First-principles data

* Au [Im-3m]: EAM (force field) elastic constant C11 148.8 GPa, elastic constant C12 156.7 GPa, elastic constant C44 53.33 GPa
* Ta3CN2 [Amm2]: GGA-PBE volume 11.8 Å³/atom
* Cd3Ca, (111)-oriented film, about 13 Å thick: r2SCAN+D4 (remark: doubtful) density of states within about 0.2 eV of the Fermi level 0.488 states/eV per atom
* ordered AlP0.2As0.8 [I-4]: GGA-PBEsol energy of formation -0.46 eV/atom
* HgYCsSe3 [Cmcm]: vdW-DF-cx volume 30.4 Å³/atom; vs experiment: volume = 30.65 Å³/atom (153 K, diffraction)
* Pd4Ni2Si3 [Amm2], (010) surface, 15.9 Å film: GGA-PBEsol density of states within about 0.2 eV of the Fermi level 0.276 states/eV per atom
* ordered Mg0.25Zn0.75O [Amm2], neutral missing magnesium atom, 32-atom cell, from the pure elements: GGA-PBE defect formation energy 7.83 eV
* C15 Cr2Nb, tungsten substituting for chromium, 1 in 16: LDA (remark: doubtful) density of states within about 0.4 eV of the Fermi level 1.037 states/eV per atom
* TaCr2 [P63/mmc], neutral H interstitial, 36-atom cell: GGA-PBEsol density of states within about 0.4 eV of the Fermi level 0.951 states/eV per atom
* Sc2PBr3 [P4/mmm]: LDA density of states within about 0.4 eV of the Fermi level 0.354 states/eV per atom, shear modulus (Hill average) 38.73 GPa, Young's modulus (Hill average) 97.50 GPa, elastic constant C11 153.3 GPa, elastic constant C12 26.23 GPa, elastic constant C13 12.90 GPa
* ZnMg2O3 [C2/m]: GGA-PBEsol mean distance from Mg to its 6 nearest neighbours 2.107 Å
* beta-Ge3N4 [P6_3/m]: HSE06@PBE calculated widest gap near the Fermi level 3.309 eV, calculated gap between filled and empty levels 3.309 eV